Simulation summary

PET-OMat-S (machine-learned potential) gives trigonal CuGa$_2$ [P$\bar{3}$m1, #164] a mean atomic volume of 15.7 A^3/atom. As measured, CuGa2 (P4/mmm) has a volume of 15.59 Å³/atom (diffraction).
DFT-PBE predicts that rhombohedral AgAuZn$_6$ [R$\bar{3}$m, #166] (at 2.5 GPa) has a mean atomic volume of 15.2 A^3/atom.
DFT-PBE predicts that monoclinic copper pyrovanadate (Cu$_2$V$_2$O$_7$) [C2/m, #12] has a mean atomic volume of 15.6 A^3/atom. Experimentally, Cu2V2O7 (Fdd2) has a volume of 12.71 Å³/atom (diffraction).
DFT (r2SCAN) gives rhombohedral As$_4$CdIn$_4$S [R3m, #160] a mean atomic volume of 28.0 A^3/atom.
PET-OMAD-S (machine-learned potential) gives tetragonal Be$_2$GeLiSi [P4/nmm, #129] a mean atomic volume of 13.9 A^3/atom.
SevenNet-0 (machine-learned potential) predicts that Sr2PbTiO6 [I4/m] has a mean atomic volume of 13.7 A^3/atom.
DFT-PBEsol predicts that B2 nickel monoaluminide has a mean atomic volume of 11.8 A^3/atom. When it is measured, the volume is 11.96 Å³/atom (diffraction).
PET-MAD-S 1.6 (machine-learned potential) gives hexagonal Be$_2$Mn [P6$_3$/mmc, #194] (-0.8% biaxial strain in the (0001) plane) a mean atomic volume of 8.0 A^3/atom.
DFT-PBEsol gives orthorhombic CdO$_4$Sn$_2$Zn [Pmm2, #25] a mean atomic volume of 14.9 A^3/atom.
DFT-PBEsol gives orthorhombic Nb$_3$Sn$_2$Ta$_3$ [Pmm2, #25] (-1% uniaxial strain along [100]) a mean atomic volume of 18.1 A^3/atom.
PET-OMAD-S (machine-learned potential) gives monoclinic Ge$_2$MoSi$_2$W [C2/m, #12] (-1.5% biaxial strain in the (010) plane) a mean atomic volume of 13.8 A^3/atom.
DFT (LDA) predicts that NaCl-type tin monosulfide has a mean atomic volume of 23.4 A^3/atom. Measurements on it find a volume of 24.39 Å³/atom (diffraction).